* Pb₃SiGe₄ (P3m1), uniaxial [11̄00] strain of +1.5%: MACE-MPA-0 (machine-learned potential) V/N 29.7 Å^3/atom
* CaPbHfTiO₆ (I4̄): PBE V/N 12.8 Å^3/atom
* Hg₂Zn₃S₂Se₃ (R3m): Stillinger-Weber (force field) V/N 23.7 Å^3/atom
* HgSe (P3221): PBE V/N 30.0 Å^3/atom; vs measured: HgSe (F-43m): volume = 28.15 Å³/atom (diffraction)
* Al₄N₃P (Pm), (001) in-plane biaxial strain of +0.5%: PET-MAD-S 1.6 (machine-learned potential) V/N 12.6 Å^3/atom
* Hf₂ZrC₃ (I4/mmm): PBEsol V/N 12.4 Å^3/atom
* FePt2Ni (Cmmm): EAM (force field) V/N 12.7 Å^3/atom
* SnGe3 (P-4m2), +1% biaxial strain in the (110) plane: GFN1-xTB (tight binding) V/N 26.3 Å^3/atom
* LaZrTaO₆ (P312): PET-OMat-S (machine-learned potential) V/N 14.7 Å^3/atom
* Y₂NiTiO₆ (P2₁/c): PBE+U V/N 11.5 Å^3/atom
* RbNaH₂O₂ (Pm), uniaxial [001] strain of -1%: PBE V/N 17.2 Å^3/atom
* HfWO₄ (Cmmm), uniaxial [001] strain of -1%: PBE V/N 12.1 Å^3/atom
* LiGaAsCl (I2₁2₁2₁): RPBE V/N 25.2 Å^3/atom
* In3GaO6 (R3), +1% biaxial strain in the (0001) plane: PBE V/N 12.5 Å^3/atom
* W₃TeO₁₂ (Pmmm): MACE-MPA-0 (machine-learned potential) V/N 14.3 Å^3/atom
* Mg₂TlCd (F4̄3m): PBE V/N 24.5 Å^3/atom
* SiGe₅P₈ (Pm): PBE V/N 23.8 Å^3/atom
* MgZn₃S₄ (P3m1): MACE-MPA-0 (machine-learned potential) V/N 21.0 Å^3/atom
* SnGeSi₁₄ (P4̄2m): GFN1-xTB (tight binding) V/N 22.6 Å^3/atom
* ScInN₂ (P3m1): PBE V/N 15.3 Å^3/atom
* rock-salt LiBr (Fm-3m): r²SCAN+rVV10 V/N 20.1 Å^3/atom; vs measured: volume = 20.81 Å³/atom (diffraction)
* Pb2CdH6 (I4/mmm): rev-vdW-DF2 V/N 13.1 Å^3/atom
* TlInAsCl (Fmmm): PBE V/N 29.8 Å^3/atom
* ZrGeO₄ (Cmmm): PBEsol V/N 11.1 Å^3/atom; vs measured: ZrGeO4 (I41/a): volume = 10.41 Å³/atom (diffraction)
* WMo₂Si₆ (C222), (001) in-plane biaxial strain of -1.5%: PBE V/N 13.3 Å^3/atom
* InGaO₃ (Cm), (100) in-plane biaxial strain of -1.5%: PBE V/N 12.5 Å^3/atom; vs measured: unstrained InGaO3 (P63/mmc): volume = 11.42 Å³/atom (diffraction)
* CdZnO2 (R3m), -0.5% biaxial strain in the (0001) plane: PBE V/N 14.5 Å^3/atom
* Ge₃C (P3m1): RPBE+D3 V/N 18.1 Å^3/atom
* zinc-blende AlSb: PET-OMAD-S (machine-learned potential) V/N 29.2 Å^3/atom; vs measured: volume = 28.86 Å³/atom (diffraction)
* TaNiAl₂ (Fm3̄m): LDA V/N 13.9 Å^3/atom
* PtNi₃Ge₄ (Pmc2₁), uniaxial [100] strain of +3%: LDA V/N 13.7 Å^3/atom
* CuO (P4/nmm): rev-vdW-DF2 V/N 11.8 Å^3/atom; vs measured: CuO (C2/c): volume = 9.85 Å³/atom (diffraction)